Simulation summary

* tetragonal K$_{4}$IClBr$_{2}$ (space group I$\bar{4}$, no. 82), biaxially strained by +2.25% in the (001) plane, cell otherwise fixed: PBEsol ε(0) 4
* tetragonal SnGe$_{4}$C (space group I$\bar{4}$m2, no. 119), +1.5% (001) biaxial strain: HSE06 (remark: doubtful: the average over energy may be far from the value at the Fermi level itself, and can even change the other way) electronic DOS in a window of about ±0.2 eV centered on the Fermi energy 0.072 states/eV per atom
* cubic intermetallic ScAl$_{3}$Ir$_{4}$ (space group Im$\bar{3}$m, no. 229): PET-OMAD-S (machine-learned potential) volume per atom 14 A^3/atom
* NiCoS2 (space group P-4m2): rVV10 magnetic moment 0.0 μB per atom
* A-La$_{2}$O$_{3}$, ε_[1$\bar{1}$00] = +1.5%, uniaxial: PET-MAD-S 1.6+D3(BJ) (machine-learned potential) volume per atom 16 A^3/atom; vs measured: unstrained La2O3 (Ia-3): volume 18.62 Å³/atom (diffraction)
* KAgMgSeS (space group P-1): PBEsol ΔH$_{f}$ -0.9 eV/atom
* tetragonal Ag$_{2}$RaSiS$_{4}$ (space group I$\bar{4}$2m, no. 121): PBEsol hole conductivity effective mass (directional harmonic mean) 0.537 mₑ, G$_{H}$ 16.12 GPa, Hill Young's modulus E$_{H}$ 44.16 GPa, elastic stiffness coefficient c$_{11}$ 85.07 GPa, elastic stiffness coefficient c$_{12}$ 72.34 GPa
* triclinic MnSnF$_{6}$ (manganese tin fluoride) (space group P$\bar{1}$, no. 2): PBEsol a 5.507 Å, b 5.510 Å, cell length c 5.671 Å, mass density 3.869 g/cm³, avg. NN distance r$_{NN}$ 2.001 Å; vs measured: MnSnF6 (LiSbF6 type, R-3): density 3.98 g/cm³ (pycnometry)
* tetragonal intermetallic Sc$_{3}$CoIn$_{2}$ (space group P4/mmm, no. 123): BEEF-vdW magnetic moment 0.1 μB per atom
* orthorhombic CrSi$_{2}$ (chromium silicide) (space group Fddd, no. 70), biaxially strained by +3% in the (001) plane, cell otherwise fixed: HSE06 calculated band gap E$_{g}$ 0.6 eV; vs measured: unstrained CrSi2 (P6222): band gap 0.3 eV (approximate value)
* hexagonal intermetallic ScPd$_{2}$Zn$_{3}$ (space group P6/mmm, no. 191): PET-MAD-S 1.6 (machine-learned potential) bulk modulus B 107 GPa
* monoclinic CaMg$_{3}$Se$_{4}$ (calcium magnesium selenide) (space group Cm, no. 8): TM volume per atom 28 A^3/atom
* PtN2 (space group Pa-3): HLE17 calculated band gap E$_{g}$ 1.0 eV
* rhombohedral Ta$_{2}$GaC (tantalum gallium carbide) (space group R$\bar{3}$m, no. 166): r2SCAN in-plane ρλ product 10.42 10⁻¹⁶ Ω m², c-axis resistivity–mean free path product 12.44 10⁻¹⁶ Ω m²
* monoclinic La$_{4}$S$_{4}$TeSe (space group C2/m, no. 12): SCAN+rVV10 conduction-band effective mass 0.67 mₑ
* Nb2Sn (space group Cmmm): r2SCAN mass density 8.858 g/cm³, avg. NN distance r$_{NN}$ 2.895 Å, a 4.456 Å, b 13.34 Å, cell length c 3.841 Å, mean distance between the niobium site and the 12 closest atoms 3.011 Å